formula, space group, system, functional, remark, result, measured
MgZnO2, P-4m2, -1% biaxial strain in the (001) plane, LDA, -, mean atomic volume 11.4 A^3/atom, -
monoclinic ordered In0.5Al0.25Ga0.25P0.75As0.25, "Cm, No. 8", -, PET-OMat-S (machine-learned potential), without LO-TO splitting, highest optical phonon frequency at Γ 409 cm^-1, -
monoclinic PtCo2NiSi4, "Pm, No. 6", -, PBE, -, formation enthalpy -0.58 eV/atom, -
hexagonal PbC7, "P-6m2, No. 187", -, PBE+D3(BJ), -, formation enthalpy 2.78 eV/atom, -
Co3NiGe2Si2, Pm, on the lattice of Pt3NiGe2Si2, PBEsol, -, calculated E_g 0.00 eV, -
B2 LaMg, Pm-3m, -, r2SCAN, -, mean atomic volume 31.6 A^3/atom, volume 31.17 Å³/atom (diffraction)
CaFeO2, P4/mmm, on the lattice of CaCuO2, PW91+U, -, net spin moment 0.99 μB per atom, -
tetragonal ordered Sn0.5Ge0.5Se0.75Te0.25, "P4/mmm, No. 123", -, LDA, -, calculated E_g 0.00 eV, -
Hf3SnO8, Amm2, -, PBEsol, -, mean atomic volume 11.0 A^3/atom, -
rhombohedral Zr2Ti4NbN7, "R-3m, No. 166", -, LDA, -, electronic density of states near the Fermi level (within about 0.4 eV) 0.381 states/eV per atom, -
rhombohedral ScIn2GaO6, "R3, No. 146", -, MACE-MPA-0 (machine-learned potential), -, K_0 164 GPa, -
cubic zinc metatitanate, "Pm-3m, No. 221", -, r2SCAN, doubtful, electronic density of states near the Fermi level (within about 0.2 eV) 0.033 states/eV per atom, -
delafossite copper indium oxide, "R-3m, No. 166", (10-10) plane strained biaxially by -0.5%, PBEsol, -, total energy per atom referenced to zero strain 0.758 meV/atom; average in-plane stress (tensile positive) -1.380 GPa, -
rhombohedral Pb4Sb2S5Te2, "R-3m, No. 166", -, r2SCAN, doubtful: it includes the strain energy of another functional's geometry, formation enthalpy -0.50 eV/atom, -
Li2ZrTeO6, R3, -, MACE-MPA-0 (machine-learned potential), -, mean atomic volume 11.3 A^3/atom, volume 10.69 Å³/atom (diffraction)
half-Heusler YNiSb, -, -, PBE, -, mean atomic volume 21.5 A^3/atom, volume 20.96 Å³/atom (diffraction)